Ga3 In5 Se7 Te1 [P3m1], Hg atom occupying an In lattice site (site 5 of 5), substituted fraction x = 1/15; vdW-DF3-opt2 (remark: doubtful: it includes the strain energy of another functional's geometry); substitution energy: 1.2 eV
δ-Al₃Ni₂ [P3̄m1], Mn atom occupying an Al lattice site (6-fold site), substituted fraction x = 1/18; HSE06; substitution energy: 1.4 eV
In1 S1 Sb3 Te5 [Cm], 2D sheet, 1-layer; rVV10; hole effective mass (harmonic mean over directions): 0.435 m0
Cd2 S1 Se1 [Pm], neutral Li at an interstitial site, cell size N_atoms = 24; r2SCAN; maximum change in position of a host atom: 0.132 Å
BaTiSe3 [P3m1], (11-20) surface, 4.5 Å film; HSE06; calculated band gap Eg: 2.5 eV [measured: bulk BaTiSe3 (P31c): band gap 0.2 eV (lowest absorption edge in polarised infrared transmission)]
TlTaSe3 [Pnma], (001) surface, 22.1 Å film; HSE06; calculated band gap Eg: 0.9 eV
As1 P5 [Cm], 2D sheet, 1-layer; LDA; hole effective mass (harmonic mean over directions): 0.229 m0
N4 Nb1 Ti1 Zr2 (110) surface [P4mm], 8.9 Å thick film; HSE06; near-Fermi-level density of states (DOS, window half-width ≈ 0.2 eV): 0.265 states/eV per atom
C1 N5 Ta5 W1 [Pm], F atom occupying a N lattice site (site 1 of 5), substituted fraction x = 1/10; r2SCAN; substitution energy: 1.7 eV
Fe3 Mn1 Ni1 [Fmm2]; LDA; net spin moment: 1.4 μB/atom
As1 Cs2 Li4 Sb1 [Pmm2], Zn atom occupying a Li lattice site (next to 1 As, 3 Li and 2 Sb), substituted fraction x = 1/16; HSE06; substitution energy: 1.3 eV
Cd4 Se3 Te1 [Pm], Cl atom occupying a Se lattice site (site 3 of 3), substituted fraction x = 1/12; HSE06; calculated max. energy gap near EF: 1.127 eV; calculated occupied-unoccupied gap: 0.000 eV
beta′-Mg₉Si₅, Sn atom occupying a Si lattice site (site 1 of 3), substituted fraction x = 1/10; HSE06 (remark: doubtful: the average over energy may be far from the value at the Fermi level itself, and can even change the other way); near-Fermi-level density of states (DOS, window half-width ≈ 0.4 eV): 0.058 states/eV per atom
In7Te10 [R32], Pb substituting for Te (site 4 of 5), 1 in 20; HSE06 (remark: doubtful: it includes the strain energy of another functional's geometry); substitution energy: 1.6 eV
Mo9 Ta2 [P1̄]; r2SCAN; near-Fermi-level density of states (DOS, window half-width ≈ 0.4 eV): 0.473 states/eV per atom
Mo1 Si2 Zr2 [P4/mbm]; MS-B86bl; near-Fermi-level density of states (DOS, window half-width ≈ 0.4 eV): 0.386 states/eV per atom